compound & space group & system & method & remark & result & experiment \\
\hline
MgRhZr$_{2}$ & P4mm & pressure: 4.5 GPa & HISS & - & average volume per atom 18.8 Å³ per atom & - \\
La2CaTiO6 & R-3 & on the lattice of La2PbTiO6 & HSE06+BSE & doubtful & E$_{b}$^exc of the direct-exciton ground state 1.130 eV; excitation energy of the lowest-lying bright excitonic state 3.820 eV; real part of the complex refractive index at 589 nm with excitonic effects 2.161 & - \\
Cu$_{2}$Ga$_{2}$ScY & P$\bar{3}$m1 & pressure: 9 GPa & HSE06 hybrid DFT & - & lowest optical phonon frequency at Γ (imaginary shown as negative) 99.14 cm-1 & - \\
GaPtZr & P6$_{3}$/mmc & - & HSE06 hybrid DFT & without LO-TO splitting & maximum zone-center phonon frequency (no LO-TO splitting) 260 cm-1 & - \\
BaCl$_{6}$RbSb & P312 & - & GGA-PBEsol & - & θ$_{D}$ from the mean sound velocity 121.8 K & - \\
Al$_{5}$Co$_{4}$Ru & P4/mmm & - & GGA-PBEsol & - & bulk elastic modulus 198 GPa & - \\
GeTaTi & P$\bar{6}$2m & at the lattice parameters of ZrTiGe & HISS & - & theoretical bandgap 0.00 eV & - \\
InMgPt$_{2}$ & P4/mmm & - & GGA-PBEsol & - & in-plane ρλ product 17.02 10⁻¹⁶ Ω m²; ρ × λ parallel to the c axis 7.390 10⁻¹⁶ Ω m²; ν$_{VRH}$ 0.324; longitudinal sound velocity v$_{l}$ (polycrystalline) 4.226 km s⁻¹; S-wave velocity of the polycrystalline material 2.157 km s⁻¹; θ$_{D}$ from the mean sound velocity 283.9 K & - \\
KNaCd2Bi2 & P4mm & on the lattice of KNaMg2Bi2 & r2SCAN meta-GGA & - & lowest optical phonon frequency at Γ (imaginary shown as negative) 20.79 cm-1 & - \\
SiTi$_{3}$Zn$_{2}$Zr$_{3}$ & P$\bar{6}$2m & - & GGA-PBEsol & doubtful & basal-plane ρ$_{e}$-ph at 300 K 226.7 μΩ·cm; phonon-limited electrical resistivity ρ$_{c}$ at 300 K 69.55 μΩ·cm; total EPC strength λ 0.625; conduction-electron mean free path at 300 K 1.140 nm & - \\
CsCl2 & I4/mmm & -1.5% uniaxial strain along [100] & r2SCAN meta-GGA & - & E(ε) − E(0) 0.304 meV atom⁻¹; σ (uniaxial, tension positive) -0.160 GPa & - \\
Br3F & Cmc21 & - & PBEsol+D3 & - & directionally averaged hole effective mass (harmonic mean) 1.905 m_e & - \\
cinnabar-type HgSe & P3221 & - & HSE06+D3(BJ) & without LO-TO splitting & maximum zone-center phonon frequency (no LO-TO splitting) 226 cm-1 & HgSe (F-43m): highest zone-centre phonon 132 cm⁻¹ (far-infrared reflectivity) \\
Al$_{4}$As$_{4}$BSb & I$\bar{4}$m2 & - & GGA-PBEsol & - & θ$_{D}$ from the mean sound velocity 372.6 K & - \\
Co$_{9}$Ta$_{2}$Ti & P$\bar{3}$m1 & (0001) biaxial strain, ε = +1.5% & HSE06 hybrid DFT & - & theoretical bandgap 0.00 eV & - \\
B7NSb6 & I-4m2 & - & HSE06 hybrid DFT & doubtful & theoretical bandgap 0.30 eV & - \\
Hf2CO & P4/nmm & - & GGA-PBEsol & - & C$_{44}$ 39.49 GPa & - \\
CuMg2AlS4 & I-4 & - & PET-OMAD-S (machine-learned potential) & without LO-TO splitting & maximum zone-center phonon frequency (no LO-TO splitting) 429 cm-1 & - \\
NiRu$_{2}$ & P$\bar{3}$m1 & (0001) biaxial strain, ε = +1.6% & GGA-PBEsol & - & in-plane ρλ product 3.837 10⁻¹⁶ Ω m²; ρ × λ parallel to the c axis 6.429 10⁻¹⁶ Ω m²; mean in-plane stress σ$_{∥}$ (positive = tensile) 9.774 GPa & - \\
BeTe$_{4}$Zn$_{3}$ & P$\bar{4}$3m & (111)-plane biaxial strain: +1.5%, cell clamped out of plane & r2SCAN meta-GGA & - & lowest optical phonon frequency at Γ (imaginary shown as negative) 61.12 cm-1; average electronic part of the relative permittivity 7.603; mean long-wavelength refractive index 2.757; extraordinary minus ordinary refractive index -0.019 & - \\
Ag$_{5}$AsY & P4/mmm & - & GGA-PBEsol & - & heat of formation 0.01 eV per atom & - \\
CTi$_{6}$ & P$\bar{3}$1m & - & PET-OMAD-S (machine-learned potential) & - & heat of formation -0.24 eV per atom & - \\
CaN$_{2}$Zr & R$\bar{3}$m & - & HSE06 hybrid DFT & - & lattice parameter along the a axis 3.300 Å; lattice parameter c 16.77 Å; ρ 5.019 g/cm3; mean NN distance 2.308 Å; avg. distance from Zr to its 6 NNs 2.249 Å & - \\
MnPbSeTe & Pmn21 & - & PBEsol+SOC & not the ground state & theoretical bandgap 0.00 eV & - \\
Al$_{4}$CaZn$_{3}$ & P4/mmm & - & DFT-LDA & - & near-Fermi-level density of states (DOS, window half-width ≈ 0.2 eV) 0.298 states/eV per atom & - \\
ordered InP$_{0.75}$Sb$_{0.25}$ & I$\bar{4}$2m & - & PET-OMat-S (machine-learned potential) & without LO-TO splitting & maximum zone-center phonon frequency (no LO-TO splitting) 302 cm-1 & - \\
InGaZnO4 & R3m & -2% biaxial strain in the (0001) plane & optPBE-vdW & - & theoretical E$_{g}$ (direct) 1.136 eV & unstrained InGaZnO4 (R-3m): band gap 3.5 eV (single crystal) \\
MgSe$_{5}$Sn$_{4}$ & R$\bar{3}$m & (0001) biaxial strain, ε = +0.5% & HSE06 hybrid DFT & - & near-Fermi-level density of states (DOS, window half-width ≈ 0.2 eV) 0.011 states/eV per atom; E(ε) − E(0) 0.327 meV atom⁻¹; mean in-plane stress σ$_{∥}$ (positive = tensile) 0.415 GPa & - \\
ordered In$_{0.8}$Al$_{0.2}$As & I$\bar{4}$ & - & GW (G₀W₀@HSE06) & - & theoretical bandgap 0.94 eV & - \\
TaNbRu4Ni2 & I4/mmm & - & HSE06 hybrid DFT & without LO-TO splitting & maximum zone-center phonon frequency (no LO-TO splitting) 264 cm-1 & - \\
AlLiS$_{2}$ & I$\bar{4}$2d & - & PET-OMat-S+D3(BJ) (machine-learned potential) & - & average volume per atom 19.1 Å³ per atom & - \\
CsRb3S2 & P-4m2 & - & DFT-LDA & - & conduction-band effective mass 0.34 m_e & - \\